With r²SCAN, we obtain for FePd [#221] (remark: not the ground state) an E_form of -0.02 eV atom⁻¹. Calculations on α-O8P2Sr3 [#166] with MACE-MPA-0 (machine-learned potential) yield an E_form of -3.06 eV atom⁻¹. In experiments on it, the formation enthalpy is -985.4 kcal/mol (298 K). With PBE+D3(BJ), we obtain for In2SeTe [#160] an E_form of -0.37 eV atom⁻¹. With LAK, we obtain for Ir2O5Pb2 [#123] (remark: doubtful: it includes the strain energy of another functional's geometry) an E_form of -0.85 eV atom⁻¹. With r²SCAN, we obtain for Hf2Rh [#140] an E_form of -0.61 eV atom⁻¹. Experiment gives Hf2Rh (Fd-3m) a formation enthalpy of -201 kJ/mol (give or take 0.016). With PBE, we obtain for Al2Ga2InSb5 [#160] an E_form of -0.14 eV atom⁻¹. Calculations on VZrC2 [P4/nmm] with PBEsol yield an E_form of -0.55 eV atom⁻¹. With PBE, we obtain for cubic perovskite O3PbZr an E_form of -2.41 eV atom⁻¹. With r²SCAN, we obtain for C6HfSi5 [#156] (remark: doubtful: it includes the strain energy of another functional's geometry) an E_form of -0.26 eV atom⁻¹. Calculations on Co2FeZn [#123] with PBE yield an E_form of -0.04 eV atom⁻¹. Calculations on C2Rh6S2Sc [#6] with PBE (remark: doubtful: it includes the strain energy of another functional's geometry) yield an E_form of -0.18 eV atom⁻¹. Calculations on HfMo4N6Zr [#156] with WC (remark: doubtful: it includes the strain energy of another functional's geometry) yield an E_form of -0.87 eV atom⁻¹. Calculations on Mo3NbS6Se2 [#6] with LDA (remark: doubtful: it includes the strain energy of another functional's geometry) yield an E_form of -1.08 eV atom⁻¹. Calculations on BeMgTe4 [#14] with PET-OMAD-S (machine-learned potential) yield an E_form of -0.30 eV atom⁻¹. With PBEsol, we obtain for MgCdO2 [P3m1] an E_form of -1.80 eV atom⁻¹. With LDA, we obtain for PtS4W [#10] (remark: doubtful: it includes the strain energy of another functional's geometry) an E_form of -0.47 eV atom⁻¹. With MACE-MPA-0 (machine-learned potential), we obtain for Cu2LiP2 [#139] an E_form of -0.33 eV atom⁻¹. With LDA, we obtain for Mo2NaO4 [#227] (remark: not the ground state; doubtful: it includes the strain energy of another functional's geometry) an E_form of -1.85 eV atom⁻¹. With r²SCAN, we obtain for SiGe [P63/mmc] (remark: doubtful: it includes the strain energy of another functional's geometry) an E_form of 0.47 eV atom⁻¹. Calculations on SnHgZnTe3 [P3m1] with PBE+D3 (remark: doubtful: it includes the strain energy of another functional's geometry) yield an E_form of -0.15 eV atom⁻¹. Calculations on H2KNaO2 [#6] with PBE+D3 yield an E_form of -1.42 eV atom⁻¹. With PET-OMat-S (machine-learned potential), we obtain for antifluorite Na2Se an E_form of -1.07 eV atom⁻¹. Experiment gives Na2Se (Fm-3m) a formation enthalpy of -343 kJ/mol (cubic, 298 K). With PBEsol, we obtain for rock-salt InN [Fm-3m] an E_form of 0.16 eV atom⁻¹. Measurements on InN (P63mc) find a formation enthalpy of -4.2 kcal/mol (298 K). With PBEsol, we obtain for OP2V4 [#187] an E_form of -0.87 eV atom⁻¹. Calculations on As5Ga4In [#160] with PET-OMat-S (machine-learned potential) yield an E_form of -0.29 eV atom⁻¹. With BLYP, we obtain for HfNbSi4 [#38] (remark: doubtful: it includes the strain energy of another functional's geometry) an E_form of -0.16 eV atom⁻¹. With LDA, we obtain for MoO6W [#123] (remark: doubtful: it includes the strain energy of another functional's geometry) an E_form of -2.34 eV atom⁻¹. With PBE, we obtain for Fe3LaSi2 [#191] (remark: not the ground state) an E_form of -0.42 eV atom⁻¹. Calculations on Al4InN5 [#166] with PET-OMat-S (machine-learned potential) yield an E_form of -0.87 eV atom⁻¹. Calculations on MgPt [#198] with r²SCAN yield an E_form of -0.77 eV atom⁻¹. In experiments on it, the formation enthalpy is -157 kJ/mol (give or take 0.022, at 298 K, by solution calorimetry). With optB86b-vdW, we obtain for Ge2Si2Sn [#8] (remark: doubtful: it includes the strain energy of another functional's geometry) an E_form of 0.07 eV atom⁻¹. With PBE, we obtain for F2Pd [#141] an E_form of -1.02 eV atom⁻¹. In the lab, F2Pd (phase not stated) shows a formation enthalpy of -468.6 kJ/mol, or -1.619 eV/atom (298.15 K).